crystal  symmetry  experiment  method  cell volume per atom [Å^3/atom]
tetragonal Sc3InN4  No. 139  -  SevenNet-0+D3(BJ) (machine-learned potential)  11.6
orthorhombic YScSi3N4O3  No. 35  -  MACE-MPA-0 (machine-learned potential)  11.6
Al5In3P4As4  P1  -  GGA-PBE  24.1
cubic MoNiSi  No. 216  -  GGA-PBEsol  14.2
alpha-LiIO3  -  volume = 13.44 Å³/atom (diffraction)  GGA-PBEsol  12.7
tetragonal V3B2  No. 127  volume = 10.02 Å³/atom (diffraction)  PET-OMAD-S (machine-learned potential)  9.6
orthorhombic Ni6In2BiSb  No. 25  -  GGA-PBEsol  15.5
cubic Sr2ZrTiO6  No. 225  -  GGA-PBEsol  12.9
cubic Pd3Ga  No. 221  -  MACE-MPA-0 (machine-learned potential)  15.3
Si3P4  P63/m  -  PET-OMAD-S (machine-learned potential)  21.2
orthorhombic BaSrTi2O6  No. 38  -  MACE-MPA-0 (machine-learned potential)  12.9
cubic Mg2CdPr  No. 225  -  MACE-MPA-0 (machine-learned potential)  24.1
rhombohedral CdSnAs2  No. 166  -  r²SCAN  22.8
Cr3Fe4  C2/m  -  MEAM (force field)  11.8
rhombohedral Y2Zn17  No. 166  volume = 16.07 Å³/atom (diffraction)  GGA-PBEsol  15.2
Ta2W2C3N  Fmm2  -  WC  10.7
rhombohedral InAl4P2As3  No. 160  -  GGA-PBEsol  22.9
hexagonal MoPH  No. 187  -  GGA-PBE  11.3
antiferrodistortive SrTiO3  -  volume = 11.84 Å³/atom (diffraction)  GGA-PBEsol  11.8
monoclinic WMoIrCo2Cu3  No. 6  -  PET-OMat-S (machine-learned potential)  12.9
trigonal CoRhAl  No. 156  -  AM05  12.5
monoclinic NbWSe4  No. 8  -  PBE+D3(BJ)  20.2
hexagonal Ga2TeSe  No. 187  -  PET-OMAD-S+D3(BJ) (machine-learned potential)  25.4
orthorhombic W2MoSi6  No. 21  -  r²SCAN+D3(BJ)-ATM  13.2